Calculated properties

- tetragonal MgHgZn2S4 in I-4, no. 82: DD-RSH-CAM with spin-orbit coupling computed VBM–CBM gap 3.21 eV
- Sc4HfN5 in Immm, (105) surface: DFT (LDA) E_vac − EF 2.91 eV
- monoclinic Hf4C2O(201) in C2/m, no. 12: DFT-r2SCAN E_vac − EF 3.59 eV
- monoclinic Co6Al19 in C2/m, no. 12: DFT-r2SCAN (remark: another defect is cheaper) lowest antisite pair formation energy 1.48 eV
- tetragonal NbRu in P4/mmm, no. 123: DFT-r2SCAN elongation ratio of the Wulff shape 1, equilibrium morphology flatness 1.05, largest {hkl} Wulff area fraction 49.9 %, surface energy weighted by Wulff facet area fractions 2.13 J/m², formation energy at a particle size of 5 nm 0.037 eV/atom, equilibrium morphology sphericity 0.95
- triclinic Ba15CuSn8Te24 in P1, no. 1: HSEsol formation energy from the elements -1.29 eV/atom
- AgZn2Al in R-3m, (10-14) surface: DFT-r2SCAN r2SCAN E_ads(NH3, molecular) -0.64 eV
- CdIn4Sb4Se in R3m: r²SCAN+rVV10 modulus of rigidity (G) 21 GPa, Young modulus 54 GPa
- tetragonal CuGa3As2Te2 in P-4m2, no. 115: DFT-r2SCAN (remark: no self-trapped carrier was found) self-trapping energy EST of a hole 0.00 eV
- orthorhombic ScPt in Pnma, no. 62: DFT-r2SCAN mass density 10.77 g/cm3, decomposition energy (negative if stable) 14 meV atom⁻¹, E_coh per atom 6.16 eV/atom, DOS(EF) 0.56 per eV per atom
- monoclinic ZnInGaO4 in C2/m, no. 12: DFT-HSE06 computed VBM–CBM gap 3.05 eV; vs experiment: ZnInGaO4 (R-3m): band gap 3.27 eV (powder, optical gap)
- Mn7Fe in Fm-3m, (111) surface: RPBE (remark: relaxed again into space group I4/mmm, with a volume 12% smaller than its try's) DFT (RPBE) adsorption energy for C* 1.28 eV
- tetragonal TiZn8Ge3Si4P16 in I-4, no. 82: r²SCANh V/N 19.5 Å³/atom
- orthorhombic Ba2PtAu in Amm2, no. 38: DFT-r2SCAN formation energy from the elements -0.83 eV/atom
- tetragonal PrMg8Zn4 in I4/mmm, no. 139: DFT-r2SCAN mass density 3.79 g/cm3, decomposition energy (negative if stable) -7 meV atom⁻¹, DOS(EF) 0.29 per eV per atom
- hexagonal Bi2Si3O9 in P63/m, no. 176: r²SCAN0 magnetic moment per atom 0.00 μB per atom
- tetragonal Ti4MoIr3(103) in I4/mmm, no. 139: DFT-r2SCAN E_vac − EF 3.73 eV
- monoclinic Fe3Ir8 in C2/m, no. 12: DFT-r2SCAN magnetic moment per atom 0.00 μB per atom
- orthorhombic RbBaTaS4 in Pnma, no. 62: DFT-HSE06 computed VBM–CBM gap 3.43 eV
- CuNbO3 in C2/m: DFT-HSE06 computed smallest direct band-gap energy Eg,dir 2.26 eV; vs experiment: smallest direct gap 2.09 eV (powder, diffuse reflectance)
- WC-type NbN: r²SCAN+rVV10 magnetic moment per atom 0.00 μB per atom
- Nb5S4 in I4/m, (130) surface: DFT-r2SCAN E_surf 1.10 J/m²
- orthorhombic Zr2Cu2Si3 in Cmcm, no. 63: DFT-r2SCAN formation energy from the elements -0.59 eV/atom
- orthorhombic Ag6InSb in Pmm2, no. 25: DFT-PBEsol magnetic moment per atom 0.00 μB per atom
- rhombohedral Tl2SbAsO6 in R3, no. 146: DFT-HSE06 computed VBM–CBM gap 3.21 eV
- tetragonal CaZr3N4(100) in I4/mmm, no. 139: r²SCAN+rVV10 E_surf 1.51 J/m²
- rock salt MgO: r²SCANh computed VBM–CBM gap 6.64 eV; vs experiment: band gap 7.7 eV (approximate)
- monoclinic Sr2ZnTeO6 in C2/m, no. 12: DFT-HSE06 computed VBM–CBM gap 3.54 eV; vs experiment: band gap 4.14 eV (powder, 298 K, diffuse reflectance)
- Zr4MoNi in F-43m: DFT-r2SCAN compression modulus 126 GPa
- Mg7Hg8GeSi16As32 in I-4: r²SCANh formation energy from the elements -0.21 eV/atom
- monoclinic Cu2ZnSiTe3S in Cm, no. 8: r²SCAN+rVV10 magnetic moment per atom 0.00 μB per atom
- monoclinic SnPO3F in P21/c, no. 14, scheme: MBD-FI, parts: layers: HSE06+MBD-FI (on r²SCAN+rVV10's structures) E_exf (HSE06+MBD-FI) 13.7 meV/Å²